Calculated properties

HSEsol gives Sc2GaN3 (space group #164) (cell parameters taken from Sc2AlN3) a computed lowest direct band-gap energy E_dir of 3.083 eV.

r2SCAN+D4 predicts that WZ aluminum arsenide has a cell volume per atom of 22.6 Å³/atom. Measurements on AlAs (F-43m) find a volume of 22.67 Å³/atom (diffraction).

PW91 gives wurtzite GaP (space group P63mc) (+2.4% uniaxial strain along [11-20], other dimensions held) a reciprocal of the direction-averaged inverse hole effective mass of 0.249 m_0. As measured, unstrained GaP (sphalerite, F-43m) has a hole mass of 0.67 m_e.

GFN1-xTB (tight binding) gives ordered Sn0.5Ge0.5 (space group #44) (+3.6% strain along the [010] axis, no transverse cell relaxation) an energy relative to the unstrained structure of 10.69 meV atom⁻¹ and a σ (uniaxial, tension positive) of 3.283 GPa.